First-principles data

Task: estimate the HSEsol result for triclinic PdPtSe₄O₁₀ (#2).
Answer: calculated band gap 2.3 eV

Measurements on bulk BaRu2As2 (I4/mmm) find a band gap of 0 eV (metallic, no gap).
Q: What does DFT (PBE) give for the (101) surface of ThCr2Si2-type BaRu2As2 (I4/mmm) (11.9 Å film)?
A: The calculated band gap is 0.0 eV.

Task: estimate the PBE+D3(BJ) result for a film with its surfaces parallel to the (110) planes of zinc monoselenide (about 12 Å thick, with Te for the outermost Se).
Answer: calculated band gap 1.4 eV

Task: estimate the rSCAN result for the (100) surface of KZnBi (P4/nmm) (11.8 Å film).
Answer: calculated band gap 0.0 eV